DFT results

* ordered Ga0.875Al0.125Sb (F-43m, cubic): r²SCAN r2SCAN-BTE phonon thermal conductivity at room temperature, maximised over all directions 35.86 W m-1 K-1, lattice thermal conductivity enhancement on isotopic purification at room temperature (r2SCAN) 2.6 %
* MoO3 (molybdenum(VI) oxide) (Pbcn, orthorhombic): HSE computed minimum direct band gap 2.69 eV, density 4.24 g/cc [expt.: MoO3 (Pnma): density 4.696 g/cm³ (299 K); MoO3 (orthorhombic alpha-MoO3, Pnma): smallest direct gap 3.2 eV (nanostructure, diffuse reflectance spectroscopy)]